DFT results

We ran PBE+D4 on ZnIn2Se4 [I-4] (remark: without LO-TO splitting) and found that its highest-frequency Γ mode without LO–TO splitting is 237 cm^-1.
We ran DFT (r2SCAN) on the gallium aluminum arsenide GaAlAs$_{2}$ [P3m1] and found that its compression modulus is 74 GPa.
We ran SCAN on HfN [Fm-3m] (on the lattice of HfC) and found that its average DOS within approximately ±0.2 eV of the Fermi level is 0.320 states/eV per atom and its ⟨v$_{F}$⟩ is 10.51 10⁵ m/s.
When a 2D sheet of tin sulfide SnS$_{2}$ (+4% biaxial strain in its plane) is calculated with PBE+D3, the ionization potential is 6.99 eV.
When the Co-Pt-Ni compound Co$_{2}$PtNi [Cmmm] is calculated with PET-OMat-S (machine-learned potential), the volume is 12.3 Å3/atom.
When the silver tin arsenide AgSnAs [P4$_{2}$/mmc] is calculated with DFT (r2SCAN), the computed E$_{gap}$ is 0.00 eV.
We ran DFT-PBE on RuHfSr3O7 [I4mm, tetragonal] (+0.8% biaxial strain in the (001) plane) and found that its volume is 14.4 Å3/atom.
We ran SCAN on MnCo [Pm-3m] (+3% biaxial strain in the (111) plane) and found that its volume is 11.9 Å3/atom.
We ran DFT (r2SCAN) on cubic TiSrO$_{3}$ [Pm$\bar{3}$m] and found that its effective mass of electrons is 0.60 m0. Measurements on it find an electron mass of 1.8 mₑ (roughly, a density-of-states mass, at light doping, below 9 K, from the electronic specific heat, on Nb-doped single crystals).
We ran DFT-PBEsol on Zn$_{2}$Mg$_{2}$S$_{3}$Se [P3m1] (on the lattice of Cd2Zn2S3Se) and found that its avg. NN distance r$_{NN}$ is 2.424 angstrom and its avg. NN distance at the Mg site (4 neighbors) is 2.493 angstrom.
We ran PET-OMat-S (machine-learned potential) on a sheet of VSSe (-0.5% biaxial strain in its plane) (remark: without LO-TO splitting) and found that its highest-frequency Γ mode without LO–TO splitting is 386 cm^-1.
We ran DFT-PBE on the barium strontium titanium oxide BaSrTi$_{2}$O$_{6}$ [Amm2] and found that its length of lattice vector a is 3.957 angstrom, its unit-cell parameter b is 7.919 angstrom, its unit-cell edge length c is 8.254 angstrom, its volumetric mass density is 5.349 g/cm3, its avg. NN distance r$_{NN}$ is 2.074 angstrom and its shortest Ba nearest-neighbour distance is 2.774 angstrom.
When GaAl2Sb2As [P3m1] is calculated with DFT-PBEsol (remark: without LO-TO splitting), the highest-frequency Γ mode without LO–TO splitting is 354 cm^-1.
When In3Ga2P4As [R3m] is calculated with SevenNet-0 (machine-learned potential), the volume is 24.7 Å3/atom.
We ran HSE06@PBE on the magnesium zinc oxide MgZnO$_{2}$ [Cm] and found that its computed minimum direct band gap is 3.625 eV. When MgZnO2 (alloy, P63mc) is measured, the band gap is 4.5 eV (film).
When Zn$_{2}$NBr [P3m1] (on the lattice of Zn2NI) is calculated with hybrid DFT (HSE06), the computed minimum direct band gap is 1.210 eV. As measured, unstrained Zn2NBr (Pna21) has a band gap of 3.28 eV.